Simulation summary

## TaZrMn4 (F-43m), on the lattice of HfZrMn4
r2SCAN-L results
magnetic moment per atom: 0.81 μ_B/atom

## ReO3-type AlF3
PBEsol results
static dielectric constant ε0: 4.9
experiment: AlF3 (R-3c): static permittivity = 6

## Cs2LiAlCl6 (Fm-3m)
r²SCAN results
E_f: -2.09 eV per atom

## CdHfZn4 (P6/mmm)
rev-vdW-DF2 results
average DOS within approximately ±0.2 eV of the Fermi level: 0.294 states/eV per atom

## CdAlBiS (R3m)
HSE06 results
calculated minimum vertical band gap: 0.224 eV

## BN (Fmm2), +2% biaxial strain in the (010) plane
rev-vdW-DF2 results
remark: without LO-TO splitting
highest Γ-point phonon frequency: 1235 cm^-1
experiment: unstrained BN (hexagonal layered (h-BN), P63/mmc): highest zone-centre phonon = 1365 cm⁻¹ (powder, Raman spectroscopy)

## BaVBiO6 (P312)
PBEsol results
volume per atom: 15.5 A^3/atom

## AcHgO6I (P312), +3% biaxial strain parallel to (10-10)
HSE06 results
calculated minimum vertical band gap: 3.016 eV

## CaLuS2 (P6_3/mmc)
PBEsol results
average DOS within approximately ±0.2 eV of the Fermi level: 0.324 states/eV per atom
modulus of rigidity (Hill average): 51.44 GPa
VRH Young's modulus: 127.2 GPa
C11: 141.3 GPa
C12: 45.53 GPa
C13: 50.83 GPa

## Li3SeF (Pm-3m)
DD-RSH-CAM results
calculated minimum vertical band gap: 6.045 eV

## CuAgB2O4 (C2)
AFQMC results
cohesive energy per atom: 5.334 eV per atom

## SbO2At (Cmcm)
rVV10 results
volume per atom: 21.7 A^3/atom